With vdW-DF3-opt2, we obtain for TiMnRhGe (F4̄3m) a volume of 13.0 Å³ per atom. Calculations on PdGe₂ (Pnnm) with PET-OMat-S (machine-learned potential) yield a volume of 18.1 Å³ per atom. With PET-MAD-S 1.6+D3(BJ) (machine-learned potential), we obtain for Ca₂Mg₂PAsI₂ (P2/m) a volume of 27.3 Å³ per atom. Calculations on Tl2AgIrCl6 (P-3m1) with HSE06 yield a calculated smallest direct gap of 3.532 eV. Calculations on LaPd2Au (P4/mmm) with vdW-DF3-opt1 yield an energy of formation of -0.73 eV per atom. Calculations on ZrPt3S3Se5 (Pm) with r2SCAN+D3(BJ) yield a lattice constant a of 6.227 Å, a lattice constant b of 3.665 Å, a lattice constant c of 11.42 Å, a density of 7.439 g/cm³, a mean distance to the nearest neighbour of 2.460 Å and a β of the conventional cell of 91.45 °. With r2SCAN, we obtain for VTaNb (P3m1) (on the lattice of TiTaNb) a density of states within about 0.2 eV of the Fermi level of 1.583 states/eV per atom, a mean Fermi velocity of 2.970 10⁵ m/s, a Drude plasma energy (mean over directions) of 5.593 eV, a Drude plasma energy (in the basal plane) of 5.407 eV, a Drude plasma energy (along c) of 5.948 eV and a resistivity times mean free path, ρλ (mean over directions) of 6.420 10⁻¹⁶ Ω m². With HSE06, we obtain for Be₄MgSe₄Te (Imm2) a volume of 19.8 Å³ per atom. With SOGGA, we obtain for MgCdO₂ (R3m) a volume of 13.9 Å³ per atom. Calculations on BaSr5Si2O10 (Fmm2) with r2SCAN+D3(BJ) (remark: doubtful) yield a hole mass (harmonic mean over directions) of 1.275 m_e. Calculations on rhombohedral Al₄C₃ (-1.5% biaxial strain in the (11-20) plane) with SCAN+rVV10 yield a volume of 11.1 Å³ per atom. In the lab, unstrained Al4C3 (R-3m) shows a volume of 11.42 Å³/atom (diffraction). Calculations on Ti₂Ru₆B (Fm3̄m) with SCAN+rVV10 yield a density of states within about 0.2 eV of the Fermi level of 1.123 states/eV per atom. Calculations on LiGaSe2 (P3m1) with rev-vdW-DF2 yield an energy of formation of -0.80 eV per atom. Calculations on CaMg₅P₄ (P3̄m1) with SevenNet-l3i5+D3(BJ) (machine-learned potential) (remark: without LO-TO splitting) yield a top optical phonon of 318 cm⁻¹. With r2SCAN, we obtain for Rh₂As₂SeS (Pm) a highest zone-centre vibration of the computed cell of 344.6 cm⁻¹ and an energy of mixing from RhAsS and RhAsSe in the Pmn21 structure of 11.04 meV/atom. With PBEsol, we obtain for Li₂CdSiSe₄ (I4̄) a mean electron mass of 0.25 electron masses.